Computed values

## MnTi2GeO6 (space group P-3, trigonal)
r2SCAN+U results
atomic volume: 12.8 Å3/atom

## Cs4CuGaTe4 (space group P-42m, tetragonal)
r2SCAN+rVV10 results
G-modulus: 6 GPa
modulus of elasticity: 17 GPa

## Fe3(BO3)2 (space group Pnnm, orthorhombic)
r2SCAN+U results
maximum altermagnetic splitting ΔE_max: 0.04 eV
average altermagnetic (AM) splitting of opposite-spin bands: 0.010 eV
altermagnetic (AM) stabilisation energy ΔE = min(E_non-AM) − min(E_AM): 0.3 meV per magnetic atom

## Ti2Nb3C (space group I4/mmm, tetragonal)
r2SCAN results
atomic volume: 16.0 Å3/atom

## NiSe4 (space group I4/mmm, tetragonal)
r2SCAN+rVV10 results
ρ: 5.20 g cm⁻³
energy relative to the most stable decomposition products: 338 meV atom⁻¹
crystal binding energy relative to isolated atoms: 3.01 eV/atom
electronic density of states at the Fermi level N(E_F): 0.55 per eV per atom

## K2Ba2GaGe2 (space group R-3m, rhombohedral)
r2SCAN results
formation energy from the elements: -0.37 eV/atom

## Fe4Rh3Pd(110) (space group P4/mmm, tetragonal)
r2SCAN results
surface energy γ: 1.92 J/m²

## NaFeMoO5 (space group P3m1, trigonal)
r2SCAN+U results
G-modulus: 29 GPa
modulus of elasticity: 76 GPa

## Ni3ZnAs2(21-32) (space group P6/mmm, hexagonal), no spin
r2SCAN results
surface energy γ: 0.83 J/m²

## SrMn7O8 (space group P3m1, trigonal)
r2SCAN+U results
ρ: 4.42 g cm⁻³
energy relative to the most stable decomposition products: 47 meV atom⁻¹

## MgCu2-type ScNi2
r2SCAN results
formation energy from the elements: -0.49 eV/atom
measured: formation enthalpy = -129 kJ/mol (powder, direct synthesis calorimetry)

## ZnGe2(NH3)2(CH3)2SeS3 (space group P1, triclinic)
HSE06 results
theoretical direct band gap: 3.72 eV
ρ: 1.65 g cm⁻³
energy relative to the most stable decomposition products: 15 meV atom⁻¹

## Cd7CoCr22S40 (space group Cm, monoclinic)
HSE06 results
theoretical energy gap: 1.16 eV

## Pt3RhO5 (space group P2/m)
r2SCAN+rVV10 results
formation energy from the elements: -0.60 eV/atom

## HfNi4As4 (space group C2/m, monoclinic)
r2SCAN+rVV10 results
formation energy from the elements: -0.34 eV/atom

## Ti2MoAs5 (space group P-6m2, hexagonal)
r2SCAN+rVV10 results
remark: the magnetic order is undecided
net magnetic moment μ: 0.00 μ_B/atom

## Rb3AsTeS3 (space group Pnma, orthorhombic), start: r²SCAN
GW (G0W0@r2SCAN) results
theoretical energy gap: 3.81 eV

## SrB2O3(OH)2 (space group Cm)
r2SCAN+rVV10 results
net magnetic moment μ: 0.00 μ_B/atom

## 211 MAX phase Cr2AlC
anisotropic Eliashberg theory in PBEsol results
critical temperature within the anisotropic Migdal–Eliashberg formalism: 0.0 K

## GeMo2N4 (space group Cmc2_1, orthorhombic)
r2SCAN results
atomic volume: 10.8 Å3/atom

## Zr5O3 (space group Pmc2_1, orthorhombic)
r2SCAN results
atomic volume: 15.5 Å3/atom

## Y4MgFe(211) (space group F-43m, cubic)
r2SCAN results
surface energy γ: 1.07 J/m²

## LiMnO2 (space group P2_1/c, monoclinic)
r2SCANh results
formation energy from the elements: -2.21 eV/atom
measured: LiMnO2 (Pmmn): formation enthalpy = -839.4 kJ/mol (powder, 300 K)

## Ni2In2O5 (space group P2/c)
r2SCAN+U results
largest atom-resolved magnetic moment: 1.66 μ_B
μ_0M: 0.00 T
ferromagnetic stabilization energy relative to the lowest competing magnetic order: -57 meV per magnetic atom

## BaGe2 (space group P4_332, cubic)
HSE06 results
atomic volume: 27.9 Å3/atom
measured: BaGe2 (I41/amd): volume = 27.76 Å³/atom (diffraction)

## B6P (space group Cmcm, orthorhombic)
r2SCAN results
G-modulus: 202 GPa
modulus of elasticity: 457 GPa
measured: B6P (R-3m): Young's modulus = 454 GPa (polycrystal, nanoindentation); B6P (R-3m): shear modulus = 205 GPa (polycrystal, derived from nanoindentation modulus and X-ray bulk modulus)

## SrCaRu2Os2As4 (space group C222, orthorhombic)
r2SCAN results
ρ: 8.77 g cm⁻³
energy relative to the most stable decomposition products: 127 meV atom⁻¹
crystal binding energy relative to isolated atoms: 4.98 eV/atom
electronic density of states at the Fermi level N(E_F): 0.34 per eV per atom

## Ti4Mn2InAl(103) (space group P-4m2, tetragonal)
r2SCAN results
surface energy γ: 2.00 J/m²

## Ba4Mn2TaSbO11F (space group I4_1md, tetragonal)
HSE06 results
theoretical direct band gap: 1.76 eV

## Y2Pd2O7 (space group Fd-3m, cubic)
r2SCAN results
net magnetic moment μ: 0.00 μ_B/atom

## In2HfO5 (space group P2_1/c, monoclinic)
r2SCAN results
atomic volume: 12.4 Å3/atom

## Li4ZnBeO4 (space group I-42m, tetragonal)
r2SCAN results
atomic volume: 8.4 Å3/atom